Simulation summary

Compound  Symmetry  System  Method  Remark  Result  experiment
orthorhombic Mg2CdHgS2Se2  No. 25  -  DD-r2SCANH+SOC  -  calculated minimum vertical band gap 2.523 eV  -
tetragonal B2NAs  No. 115  +1.6% [001] uniaxial strain  r2SCAN+rVV10  doubtful: the gap is so narrow that the bands may be crossed or inverted  calculated minimum vertical band gap 0.127 eV  -
tetragonal Ga2AlP2As  No. 119  -  RS-DDH  -  calculated minimum vertical band gap 2.085 eV  -
cubic aluminium arsenide  -  biaxially strained by -0.75% in the (110) plane  HISS  -  calculated minimum vertical band gap 3.404 eV  unstrained AlAs (zincblende, F-43m): smallest direct gap 2.95 eV (300 K)
tetragonal rubidium sodium cadmium sulfide RbNaCdS2  No. 119  -  r2SCAN  -  calculated minimum vertical band gap 2.056 eV  -
BGaAlP3  P3m1  -  HSE06  -  calculated minimum vertical band gap 1.878 eV  -
YHBrI  P63mc  +2% uniaxial strain along [0001], other dimensions held  HSE06+D3  -  calculated minimum vertical band gap 4.289 eV; strain energy 0.342 meV/atom; uniaxial stress σ (positive in tension) 0.290 GPa  -
tetragonal copper scandium aluminum telluride CuSc4AlTe8  No. 111  -  r2SCAN  -  calculated minimum vertical band gap 1.230 eV  -
trigonal MgCdSSe  No. 156  under 2 GPa  PBEsol  -  calculated minimum vertical band gap 1.450 eV  -
rhombohedral tungsten(IV) sulfide  -  shear strain of +4.5% between the [1-100] and [11-20] directions  LDA  -  calculated minimum vertical band gap 1.852 eV  unstrained WS2 (3R, R3m): smallest direct gap 2.06 eV (77 K, A exciton transition energy, exciton binding not added)
rhombohedral yttrium indium aluminum nitride Y2In2AlN5  No. 166  shear strain of +4.5% between the [0001] and [11-20] directions  HSE06  -  calculated minimum vertical band gap 2.600 eV  -
rutile germanium(IV) oxide  -  +1.6% strain along [001], no Poisson relaxation  HSE06  -  calculated minimum vertical band gap 3.377 eV  unstrained GeO2 (rutile, P42/mnm): band gap 4.68 eV
monoclinic CaBiBO4  No. 12  -  M05-2X  -  calculated minimum vertical band gap 8.043 eV  -
Na3Ag3Sb2  R-3m  -  vdW-DF2  -  calculated minimum vertical band gap 0.729 eV  -
hexagonal gallium monosulfide  -  -  HSE06+D3  -  calculated minimum vertical band gap 2.813 eV  smallest direct gap 3.05 eV (hexagonal)
trigonal lanthanum platinum iodide LaPtI  No. 164  -  HSE06+D3  -  calculated minimum vertical band gap 1.568 eV  -
rhombohedral Cs-Na-Au-Bi compound CsNa2Au3Bi2  No. 166  -  HSE06  -  calculated minimum vertical band gap 0.438 eV  -
HfO2  Pmn21  -  HISS+SOC  doubtful: the k-points may have missed a band edge, or a crossing of bands  calculated minimum vertical band gap 6.534 eV  HfO2 (monoclinic, P21/c): smallest direct gap 5.61 eV (powder, 300 K, diffuse reflectance)
8H-carborundum  No. 186  -3% [1-100] uniaxial strain  r2SCAN0  -  calculated minimum vertical band gap 4.740 eV  unstrained SiC (3C, F-43m): smallest direct gap 6.0 eV (298 K)
tetragonal indium gallium aluminum nitride InGaAl2N4  No. 121  biaxially strained by -1.2% in the (001) plane  GW (G0W0@r2SCAN)  -  calculated minimum vertical band gap 3.352 eV  -
monoclinic mercury gallium lead chloride HgGa2PbCl4  No. 12  -  r2SCAN  -  calculated minimum vertical band gap 2.439 eV  -
BaZnH2O2At2  Cm  -  DSH  -  calculated minimum vertical band gap 4.374 eV  -
RaAuSeF  P4/nmm  -0.5% biaxial strain in the (110) plane  PBEsol  -  calculated minimum vertical band gap 0.202 eV  -
monoclinic potassium indium sulfide KInS  No. 11  biaxially strained by +2% in the (001) plane  OFR2  -  calculated minimum vertical band gap 1.391 eV  -
NaLiAu2F8  C2/m  +3.6% biaxial strain in the (001) plane, other dimensions held  HSE06  -  calculated minimum vertical band gap 4.592 eV; strain energy 7.877 meV/atom; mean in-plane stress σ_∥ (positive = tensile) 2.127 GPa  -
trigonal Zn6S3Se2Te  No. 157  -  M06-2X  -  calculated minimum vertical band gap 4.939 eV  -
rhombohedral rubidium iridium sulfide RbIrS2  No. 166  -  GW (G0W0@r2SCAN)  -  calculated minimum vertical band gap 2.257 eV  -
orthorhombic Rb2TeS2  No. 36  -  HSE06  -  calculated minimum vertical band gap 2.021 eV  -
orthorhombic ordered Si0.25Ge0.75  No. 63  -  r2SCAN  -  calculated minimum vertical band gap 0.598 eV  -
La2ZnPdO6  R-3  -  HSE06  -  calculated minimum vertical band gap 3.173 eV  -
n = 2 Ruddlesden–Popper Sr3Ti2O7  -  biaxially strained by +1.6% in the (001) plane  revM06  -  calculated minimum vertical band gap 5.685 eV  -
RbYSnBr6  P312  on the lattice of RbScSnBr6  r2SCAN  -  calculated minimum vertical band gap 3.821 eV  -